Simulation summary

Within HSE, Sr5Ag (space group P4/mmm) (+2% biaxial strain in the (100) plane) is found to have a volume of 49.3 Å3/atom. tetragonal Bi₅Ca₂In (space group I4/mmm, no. 139) was studied in PET-OMat-S (machine-learned potential), where its volume equals 30.7 Å3/atom. orthorhombic SSnTe (space group I2₁2₁2₁, no. 24) was studied in SCAN+rVV10, where its volume equals 33.4 Å3/atom. Within HSE, trigonal CaO₆SnTe (space group P312, no. 149) (+2% uniaxial strain along [1-100]) is found to have a volume of 13.6 Å3/atom. Within PET-OMAD-S (machine-learned potential), monoclinic BrCl₃GaNa (space group Cm, no. 8) (-3.6% uniaxial strain along [010]) is found to have a volume of 29.4 Å3/atom. Experiment gives C3H6O (P21/c) at ambient pressure a volume of 8.99 Å³/atom (240 K, diffraction). Within r2SCAN+rVV10, monoclinic C₃H₆O (space group P2₁/c, no. 14) (at 3 GPa) is found to have a volume of 6.9 Å3/atom. When C4H5IN2O (P-1) is measured, the volume is 12.42 Å³/atom (296 K, diffraction). triclinic C₄H₅IN₂O (space group P-1, no. 2) was studied in r2SCAN+D3(BJ)-ATM, where its volume equals 12.0 Å3/atom. Within LDA, FeO4 (space group C2/c) (at 1.5 GPa) is found to have a volume of 10.8 Å3/atom. trigonal CoFe₃MnPd (space group P3m1, no. 156) (at 20 GPa) was studied in MACE-MPA-0 (machine-learned potential), where its volume equals 11.2 Å3/atom. Within PET-OMat-S (machine-learned potential), trigonal AlIn₅N₄P₂ (space group P3m1, no. 156) is found to have a volume of 18.1 Å3/atom. In experiments on unstrained Fe3Ga (Pm-3m), the volume is 12.45 Å³/atom (diffraction). L12 Fe₃Ga (+1% uniaxial strain along [110]) was studied in GGA-PBEsol, where its volume equals 11.7 Å3/atom. tetragonal Co₃Fe₂Mn₅ (space group P4/mmm, no. 123) (-2% biaxial strain in the (100) plane) was studied in SevenNet-l3i5 (machine-learned potential), where its volume equals 10.5 Å3/atom. C8H6I4 (space group P-1) (at 4.5 GPa) was studied in HSE06+D3(BJ), where its volume equals 13.4 Å3/atom. Fe5Mn3 (space group I4/mmm) was studied in r²SCAN, where its volume equals 11.8 Å3/atom. Within r2SCAN+D3(BJ), triclinic Hf₂S₈SnZr (space group P1, no. 1) is found to have a volume of 22.6 Å3/atom. YZr2Au4Zn (space group R-3m) was studied in GGA-PBEsol, where its volume equals 19.4 Å3/atom. Within GGA-PBEsol, monoclinic K₂Te₅ (space group C2/m, no. 12) is found to have a volume of 36.0 Å3/atom. Within r²SCAN, tetragonal Cu₂MnRh₅ (space group I4/mmm, no. 139) (remark: doubtful) is found to have a volume of 13.2 Å3/atom. monoclinic Mg₂O₇Sb₂ (space group C2/m, no. 12) was studied in HSE, where its volume equals 13.7 Å3/atom. Within AM05, trigonal SeSn₃Te₂ (space group P-3m1, no. 164) (-1% uniaxial strain along [0001]) is found to have a volume of 30.0 Å3/atom. tetragonal BaHfS₄Sr (space group I4mm, no. 107) was studied in HSE, where its volume equals 26.7 Å3/atom. trigonal CoIrO₆Pb (space group P312, no. 149) was studied in MACE-MPA-0 (machine-learned potential), where its volume equals 12.8 Å3/atom. Within r²SCAN, orthorhombic NpPt (space group Cmcm, no. 63) (+1% biaxial strain in the (001) plane) is found to have a volume of 23.4 Å3/atom. triclinic C₄H₂₀Cl₆Ir₂O₆ (space group P-1, no. 2) (+1.6% biaxial strain in the (001) plane) was studied in r2SCAN+D3(BJ), where its volume equals 11.1 Å3/atom. Within GGA-PBEsol, Sr3Mg2Sb4 (space group C2/m) is found to have a volume of 31.0 Å3/atom. Within r²SCAN, rhombohedral AsLuSbY (space group R3m, no. 160) is found to have a volume of 26.3 Å3/atom. trigonal As₅GaSe₆Te₃ (space group P3m1, no. 156) was studied in rev-vdW-DF2, where its volume equals 24.4 Å3/atom. Within LDA, orthorhombic CaO₃Zn₂ (space group Immm, no. 71) is found to have a volume of 11.0 Å3/atom. Within optB88-vdW, rhombohedral Bi₂CaLi₂Na₂ (space group R-3m, no. 166) is found to have a volume of 26.4 Å3/atom. cubic F₆HgNa₂ (space group Fm-3m, no. 225) was studied in PET-MAD-S 1.6 (machine-learned potential), where its volume equals 14.2 Å3/atom. trigonal Mo₂O₈Ta (space group P-3m1, no. 164) was studied in r2SCAN+rVV10, where its volume equals 15.2 Å3/atom. monoclinic BiBr₂SbSr₄ (space group P2₁/m, no. 11) was studied in HSE, where its volume equals 37.9 Å3/atom.